Compound & Functional & Remark & Maximum site-projected spin moment [μ_B] & experimental value \\
\hline
ramsdellite manganese dioxide & HSEsol & not the ground state & 2.583 & MnO2 (rutile, P42/mnm): ordered moment 2.34 μB (for Mn, neutron scattering) \\